Calculated properties

| Crystal | Symmetry | Case | Functional | Result | experimental value |
|---|---|---|---|---|---|
| Co4NiCu3 | P2, No. 3 | - | MACE-MPA-0 (machine-learned potential) | formation energy 0.11 eV/atom | - |
| HgPbMg2Se4 | P3m1, No. 156 | 2 + 2 superlattice | RPBE | electron effective mass 0.15 m_e | - |
| BiScO3 | R3c | - | SevenNet-0 (machine-learned potential) | volume 14.1 Å³/atom | BiScO3 (C2): volume = 13.73 Å³/atom (diffraction) |
| HfTiZr2N4 | P2/m | 2 + 2 superlattice | DFT (PBE) | formation energy -1.68 eV/atom | - |
| SnSeTe | - | sheet, two layers, parallel, Te over Te | DFT-LDA | density of states within about 0.2 eV of the Fermi level 0.352 states/eV per atom | - |
| CuI | - | 2D sheet, two layers, turned 180°, I over a hollow | PBE+D3(BJ) | electron affinity 2.81 eV | - |
| TaS2 | - | 2D sheet, two layers, parallel, S over Ta | r²SCAN+D3(BJ) | density of states within about 0.2 eV of the Fermi level 0.508 states/eV per atom; binding energy of the two layers 0.419 J/m² | - |
| C | - | sheet, two layers, parallel, C over a hollow | rev-vdW-DF2 | lattice constant a 2.468 Å; mean distance to the nearest neighbour 1.425 Å; height between the outermost atoms 3.364 Å; spacing of the two layers' centres 3.363 Å | - |